Computed values

Calculations on HfTi3NbN5 (space group R3m) (+1% biaxial strain in the (0001) plane) with DFT-r2SCAN yield a calculated band-gap energy of 0.0 eV. Calculations on ordered Cd0.5Hg0.25Zn0.25S (space group #156) with HSE06@PBE yield a calculated band-gap energy of 1.6 eV. Calculations on ordered Cd0.5Zn0.5Se0.5S0.5 (space group #25) (-3% biaxial strain in the (001) plane) with DFT-PBE (remark: doubtful) yield a mean high-frequency relative permittivity of 7.017. Calculations on ordered HfGe0.5Si0.5O4 (space group #82) with DFT-PBE yield a lattice constant a of 4.819 Å, a cell length c of 10.56 Å, a ρ of 7.932 g/cc, a ⟨dNN⟩ of 1.798 Å, a shortest O nearest-neighbour distance of 1.675 Å and a longest O–neighbour distance in the first coordination sphere of 1.786 Å. Calculations on As4CdGeP2 (space group #187) (at 3 GPa) with DFT-PBE yield a calculated band-gap energy of 0.0 eV. Calculations on Al3AsP2 (space group #44) with GFN1-xTB (tight binding) yield an average volume per atom of 21 Å3/atom. With DFT-PBE, we obtain for zinc tungstate (ZnWO4) (space group #13) (-0.5% biaxial strain in the (001) plane) a strain-induced change in total energy of 0.443 meV atom⁻¹ and an average in-plane normal stress (+ tensile, − compressive) of -0.999 GPa. With DFT-PBEsol, we obtain for LaFe2AsN (space group Cmcm) (-1% biaxial strain in the (100) plane) a D(E) averaged from about 0.2 eV below to about 0.2 eV above EF of 0.593 states/eV per atom, a strain-induced change in total energy of 2.651 meV atom⁻¹ and an average in-plane normal stress (+ tensile, − compressive) of -3.120 GPa. Calculations on BiBrHg2 (space group #166) with DFT-r2SCAN yield a D(E) averaged from about 0.2 eV below to about 0.2 eV above EF of 0.413 states/eV per atom and a mean Fermi speed of 6.314 10⁵ m/s. With DFT-PBE, we obtain for Mg4O7Zn3 (space group #160) a calculated minimum vertical band gap of 2.170 eV. With PET-MAD-S 1.6 (machine-learned potential), we obtain for ordered ZnS0.8Te0.2 (space group #160) a lowest zone-center optical phonon frequency (negative if imaginary) of 40.13 cm-1. Calculations on Cd3S2Se (space group #10) with DFT-PBEsol yield a ΔHf of -0.5 eV/atom. Calculations on a 2D sheet of ordered MoSe0.5Te1.5 (-0.5% uniaxial strain in its plane, at right angles to a shortest lattice vector) with DFT-PBEsol yield a lattice constant a of 3.432 Å, a b-axis lattice constant of 5.901 Å, a ⟨dNN⟩ of 2.608 Å, a thickness between the outermost atoms of 3.681 Å, a shortest Se nearest-neighbour distance of 2.518 Å and a longest Se–neighbour distance in the first coordination sphere of 2.531 Å. Calculations on AlLaTe3 (space group #156) with r2SCAN+D3(BJ) yield a calculated minimum vertical band gap of 0.793 eV. With DFT-PBE, we obtain for InN5Sc2Y2 (space group #160) an average volume per atom of 13 Å3/atom. Calculations on Lu2O9Si3 (space group #193) with DFT (LDA) yield a calculated band-gap energy of 4.4 eV. In the lab, unstrained RuAs2 (Pnnm) shows an optical gap of 0.8 eV (powder, 295 K, approximate, diffuse reflectance). Calculations on marcasite-type ruthenium diarsenide (space group #58) (-1.5% uniaxial strain along [010]) with HSE06+D3(BJ)-ATM yield a calculated band-gap energy of 0.9 eV. With DFT (LDA), we obtain for O6SnSr2Zr (space group #127) (remark: doubtful: it includes the strain energy of another functional's geometry) a ΔHf of -3.2 eV/atom. Calculations on AlCrLa2O6 (space group #148) with DFT-PBEsol (remark: doubtful: it includes the strain energy of another functional's geometry) yield a ΔHf of -3.1 eV/atom. With optB86b-vdW, we obtain for Mo2ReSe8W (space group #25) (remark: doubtful: it includes the strain energy of another functional's geometry) a ΔHf of -0.5 eV/atom. Calculations on C3Pb2Si3Sn2 (space group #160) with DFT-PBEsol yield a D(E) averaged from about 0.2 eV below to about 0.2 eV above EF of 0.229 states/eV per atom. With DFT (LDA), we obtain for C2CuFe7 (space group #123) (-0.5% biaxial strain in the (001) plane) an ε⊥ (normal to the (001) plane) of 0.327 %. In the lab, GaP (F-43m) shows a formation enthalpy of -102.5 kJ/mol (cubic, 298 K). Calculations on zinc-blende GaP (space group F-43m) with DFT-r2SCAN (remark: doubtful: it includes the strain energy of another functional's geometry) yield a ΔHf of -0.5 eV/atom. Calculations on ScAlO3 (space group R3c) (+3% biaxial strain in the (0001) plane) with GLLB-SC yield a calculated minimum vertical band gap of 7.458 eV. Calculations on ordered Sc0.8Ga0.2N (space group #139) with DFT-PBE yield a calculated minimum vertical band gap of 0.202 eV. Calculations on La5Ru3V2 (space group #199) with DFT-PBE yield a lattice constant a of 9.996 Å. With LAK, we obtain for CdFeO2 (space group #123) a magnetic moment of 1.0 μ_B/atom. Calculations on Eu3P12Sn3Sr11 (space group #146) with PBE+U yield a magnetic moment of 0.7 μ_B/atom. With PBE+D3(BJ), we obtain for Al2B4N5As (space group P3m1) a D(E) averaged from about 0.4 eV below to about 0.4 eV above EF of 0.161 states/eV per atom. With DFT-PBE, we obtain for LaYAl2S6 (space group R32) (+2.4% biaxial strain in the (0001) plane) a calculated band-gap energy of 1.4 eV. Measurements on unstrained ScH2 (Fm-3m) find a volume of 9.12 Å³/atom (diffraction). With DFT-r2SCAN, we obtain for fcc scandium dihydride (+1% biaxial strain in the (001) plane) an average volume per atom of 9 Å3/atom. With PET-OMat-S (machine-learned potential), we obtain for CN2V3 (space group #12) a bulk modulus B of 294 GPa.